Computed values

With r2SCAN+SOC, we obtain for GaRuSc (space group Imma) a formation energy per atom of -0.64 eV/atom.

With PET-OMAD-S (machine-learned potential), we obtain for Cd2MgO3 (space group P3m1) an average κL at 300 K of 11.05 W/(m K), a κL (⊥ c, 300 K) of 13.21 W/(m K), a lattice thermal conductivity in the c direction at 300 K of 6.735 W/(m K) and an average lattice thermal conductivity of the isotopically pure crystal at 300 K of 11.52 W/(m K).

With r2SCAN, we obtain for B2 PdCu (space group Pm-3m) (remark: without LO-TO splitting) a top zone-centre optical mode of 213 1/cm.

With r2SCAN+D3(BJ)-ATM, we obtain for barium hafnium sulfide (space group R-3c) an electron band mass of 0.33 m₀.

Calculations on ceria (cerium dioxide) (ε_biax = -4.5% in the (110) plane, all other strains zero) with r2SCAN (remark: without LO-TO splitting) yield a top zone-centre optical mode of 524 1/cm. As measured, unstrained CeO2 (fluorite, Fm-3m) has a highest zone-centre phonon of 465 cm⁻¹.

With rVV10, we obtain for ZnN6 (space group P21/c) (remark: without LO-TO splitting) a top zone-centre optical mode of 2179 1/cm.

With WC, we obtain for L12 Pd3Ti a mean atomic volume of 14.5 Å³ per atom. When it is measured, the volume is 13.94 Å³/atom (diffraction).

With PBEsol, we obtain for AlAsB2P2 (space group I-4m2) a C13 of 74.29 GPa, a C33 of 247.7 GPa, a C44 of 99.27 GPa, a Hill-averaged Poisson ratio of 0.211, an empirical-model Hv of 13.35 GPa and a polycrystalline longitudinal elastic wave velocity vl of 8.397 km/s.

Calculations on NaAgF2 (space group P21/m) (+2% uniaxial strain along [100], other dimensions held) with GW (G0W0 from HSE06) yield a calculated Eg of 4.09 eV.

With PET-OMat-S (machine-learned potential), we obtain for Ag2CuAl9 (space group P-3m1) a B0 of 76 GPa.

With PBEsol, we obtain for B3 beryllium telluride (ε_biax = +2.4% in the (110) plane, all other strains zero) an elastic strain energy of 10.76 meV per atom and an avg. in-plane stress (+ = tension) of 3.309 GPa.

Calculations on SrCu2Sn2 (space group C2/m) (-1% uniaxial strain along [001]) with PET-MAD-S 1.6 (machine-learned potential) yield a mean atomic volume of 22.2 Å³ per atom.

Calculations on CdPb2S3 (space group Immm) ((001) biaxial strain, ε = +0.8%) with WC yield a mean atomic volume of 24.3 Å³ per atom.

With PBEsol, we obtain for ordered NaIn0.5Ga0.5Te2 (space group I-4) a mean atomic volume of 35.3 Å³ per atom.

With HSE06, we obtain for ordered ZnSn0.25Ge0.75N2 (space group P1) a calculated Eg of 2.68 eV.

With HSE06, we obtain for Al3V2 (space group C2/m) (-1% uniaxial deformation along [001]) (remark: without LO-TO splitting) a top zone-centre optical mode of 384 1/cm.

With OFR2, we obtain for ordered In0.25Ga0.25Al0.5Sb (space group P-42m) an orientationally averaged effective hole mass (harmonic average) of 0.128 m₀.

With r2SCAN, we obtain for C4Si3Ti (space group P3m1) a lattice parameter a of 3.126 Å, a c of 10.40 Å, a mass per unit volume of 3.398 g/cm³, a mean NN distance of 1.906 Å, a smallest first-neighbour distance of carbon of 1.879 Å and a largest C–ligand distance in the first coordination shell of 2.077 Å.

With r2SCAN, we obtain for Sn4GeS5 (space group R-3m) a formation energy per atom of -0.35 eV/atom.

With RPA@r2SCAN, we obtain for CoMo (space group Pmma) a formation energy per atom of 0.10 eV/atom.

With PET-OMAD-S+D3(BJ) (machine-learned potential), we obtain for Ag2CdSiTe4 (space group I-42m) (remark: without LO-TO splitting) a top zone-centre optical mode of 356 1/cm.

Calculations on Bi3O4Se2Y (space group Amm2) with PBEsol yield a B0 of 85 GPa.

Calculations on Ba2O9Sn2SrTi (space group P-3m1) with PBEsol (remark: doubtful: the cell and its end members may not have kept one structure) yield a ΔE_mix vs. P-3m1 Ba3TiSn2O9 and P-3m1 Sr3TiSn2O9 of 2.388 meV per atom.

With r2SCAN, we obtain for GaSiCN (space group P3m1) a formation energy per atom of -0.54 eV/atom.

Calculations on CHf2N3Ta2 (space group Cmmm) with MACE-MPA-0 (machine-learned potential) yield a shear modulus (VRH average) of 133.8 GPa, an aggregate Young's modulus Y (VRH) of 350.5 GPa, a Hill-averaged Poisson ratio of 0.310, a polycrystalline longitudinal elastic wave velocity vl of 5.886 km/s, a S-wave velocity of the polycrystalline material of 3.090 km/s and a Debye temperature derived from elastic moduli of 456.5 K.

Calculations on ClCs3F2 (space group P-3m1) with HSE06 yield a mean atomic volume of 32.4 Å³ per atom.

Calculations on MgNi2Sb (space group Fm-3m) with r2SCAN yield a lattice parameter a of 6.111 Å, a mass per unit volume of 7.669 g/cm³ and a mean NN distance of 2.646 Å. As measured, it has a = 6.06 Å (Cu2AlMn type (L21)).

Calculations on F6Tl2Zr (space group P-3m1) ((0001) biaxial strain, ε = +3%) with r2SCAN (remark: without LO-TO splitting) yield a top zone-centre optical mode of 565 1/cm.

Calculations on MgMn3Se2Te2 (space group P3m1) (external pressure of 8 GPa) with PBEsol yield a mass per unit volume of 5.978 g/cm³, a mean NN distance of 2.405 Å and an average distance from the Mn site to its 4 nearest neighbors of 2.422 Å.

With SevenNet-l3i5 (machine-learned potential), we obtain for Ga2InLaPd (space group I-4m2) a mean atomic volume of 21.4 Å³ per atom.

With optPBE-vdW, we obtain for AlPdSb (space group F-43m) (with the lattice vectors of NiAlSb) a calculated Eg of 0.00 eV.

Calculations on C6Nb5Zr (space group P4/mmm) with rMS-RPBEl (remark: doubtful: it includes the strain energy of another functional's geometry) yield a formation energy per atom of -0.63 eV/atom.